Calculated properties

According to r2SCAN, ordered Cs1.5KNa0.5As (#12) has a mean Na–neighbor distance (2 nearest neighbors) of 2.794 Å and a mean K–neighbor distance (2 nearest neighbors) of 3.306 Å.
According to r2SCAN, a (100)-cut slab of intermetallic RuZn3 (about 7 Å thick, with cadmium in place of the outermost zinc) has a total magnetic moment per atom of 0.17 μB/atom.
According to r2SCAN, a neutral Te vacancy (next to 2 Ba and 2 La) in barium lanthanum telluride (BaLa2Te4) (#63) (supercell of 28 atoms) has a mean radial shift ⟨Δr⟩ of the defect's first neighbours (negative if inward) of 0.266 Å and a maximum host-atom displacement Δr_max of 0.333 Å.
According to r2SCAN, the (010) face of strontium vanadium oxide (SrV2O6) (#12) (film thickness 7.3 Å) has an ionization potential (IP) of 6.55 eV.
According to PBEsol, S replacing Se in Y4AsP2Se (#10) (sublattice concentration 1/4) has an electronic density of states near the Fermi level (within about 0.4 eV) of 0.224 states/eV per atom.
According to HSE06, Te replacing Cd in cubic CdSe (#216) (6.25% Te substitution) has a theoretical maximum gap around the Fermi energy of 1.147 eV and a theoretical electronic gap between occupied and empty levels of 1.147 eV. Experiment gives undoped CdSe (zincblende, F-43m) a band gap of 1.7 eV (300 K).
At the HSE06 level, BeZnS2 (Cm) shows a minimum interatomic distance of 2.082 Å.
At the PET-MAD-S 1.6 (machine-learned potential) level, scandium titanium arsenide (ScTiAs2) (#12) shows a formation energy per atom of -1.27 eV atom⁻¹.
At the PBEsol level, a neutral Na vacancy in NaRb5O2Te (#123) (36-site supercell, all Δμ = 0 relative to the elemental phases) shows a formation energy of 2.12 eV.
At the r2SCAN level, C replacing P (next to 2 Al and 2 B) in ordered Ga0.5Al1.5BP3 (#5) (sublattice concentration 1/18) (remark: doubtful) shows a ΔE_sub of 2.50 eV.
At the PBEsol+DMFT level, MnCo2Sn (P4/mmm) shows a largest lasting magnetic moment of any d shell in the paramagnetic regime of 3.598 μ_B and a maximum equal-time d-shell moment of 3.738 μ_B.
According to r2SCAN, intermetallic Mg3HfPd4 (#123) has an electronic density of states near the Fermi level (within about 0.4 eV) of 0.461 states/eV per atom.
At the optB88-vdW level, a (100) film of YAuCuSi2 (about 10 Å thick) shows an electronic density of states near the Fermi level (within about 0.2 eV) of 0.407 states/eV per atom.
According to HSE06, Si replacing As in MgBaAsF (#129) (sublattice concentration 1/8) has a theoretical maximum gap around the Fermi energy of 1.318 eV and a theoretical electronic gap between occupied and empty levels of 0.000 eV.
According to LDA, Pb replacing In in magnesium indium tin arsenide (MgIn2SnAs4) (#121) (sublattice concentration 1/10) (remark: doubtful: it includes the strain energy of another functional's geometry) has a ΔE_sub of 1.21 eV.
According to SevenNet-l3i5 (machine-learned potential), a neutral S vacancy (next to 3 Cd and 1 Zn) in Cd2HgZnS4 (P1) (32-atom cell, from the pure elements) has a formation energy of 2.39 eV.
According to HSE06, the (010) face of aluminum antimonide (AlSb) (#8) (film thickness 9.6 Å) has a work function of 4.39 eV. Experiment gives AlSb (zincblende, F-43m) a work function of 4.86 eV.
At the PET-MAD-S 1.6 (machine-learned potential) level, V5Al (Cmmm) shows a Hill-averaged shear modulus G_H of 56.83 GPa, a Hill-averaged Young's modulus of 151.6 GPa, a polycrystalline Poisson's ratio ν (Hill average) of 0.334, a v_L (polycrystal) of 6.325 km/s, a S-wave velocity of the polycrystalline material of 3.156 km/s and a Θ_D (elastic) of 440.9 K.
At the rev-vdW-DF2 level, TaNb3Se8 (R3m) shows a cell volume per atom of 21.9 Å³ per atom.
According to HSEsol, the Sc5SiSe4 (100) surface (#87) (film thickness 4.3 Å) has an electronic density of states near the Fermi level (within about 0.2 eV) of 0.320 states/eV per atom.
According to LDA, Bi5SbS2Te7 (#8) has a harmonic mean of the directional hole effective masses of 0.303 mₑ.
According to SevenNet-l3i5 (machine-learned potential), MgPt2Ni (I4/mmm) has a cell volume per atom of 14.6 Å³ per atom.
At the optB86b-vdW level, Bi replacing Si in hafnium silicide (Hf3Si2) (#127) (sublattice concentration 1/12) shows an electronic density of states near the Fermi level (within about 0.4 eV) of 0.645 states/eV per atom.
According to PBEsol, the alpha-UO3 (10-10) surface (#164) (film thickness 19.5 Å) (remark: doubtful) has a theoretical band gap of 1.77 eV. Experiment gives UO3 (P-3m1) a band gap of 2.26 eV (film, UV-vis spectroscopy).
At the MS0 level, a neutral Li interstitial in KInO2 (R-3m) (28-atom cell, from the pure elements) (remark: doubtful: it includes the strain energy of another functional's geometry) shows a formation energy of 1.42 eV.
At the LDA level, a neutral native O interstitial in V2MgO2F6 (#5) (33-site supercell, all Δμ = 0 relative to the elemental phases) (remark: doubtful: it includes the strain energy of another functional's geometry) shows a formation energy of 0.82 eV.
At the vdW-DF2 level, cadmium nickel fluoride (CdNiF4) (#65) (remark: doubtful: it includes the strain energy of another functional's geometry) shows a formation energy per atom of -2.18 eV atom⁻¹.
According to SevenNet-l3i5 (machine-learned potential), RbGa2F7 (Cmmm) has a maximum zone-centre phonon frequency ω_max of the modelled cell of 517.1 cm^-1.
At the r2SCAN level, N substituting for Si in BeOsSi (I4mm) (1 in 9) shows a lattice parameter along the a axis of 2.989 Å, a unit-cell edge length c of 7.605 Å, a mean dopant–neighbour distance over the 10 closest atoms of 2.495 Å and a change in average atomic volume of 0.018 %.
According to rev-vdW-DF2, Ru3Ir2Co5 (P3m1) (remark: doubtful: it includes the strain energy of another functional's geometry) has a formation energy per atom of 0.09 eV atom⁻¹.
At the HSE06 level, the Zn2Cs2STe2 (110) surface (#12) (film thickness 8.2 Å) shows a theoretical minimum direct band gap of 2.999 eV.
At the PET-OMAD-S+D3(BJ) (machine-learned potential) level, ZrS2IBr (#2) shows a B_0 of 25 GPa.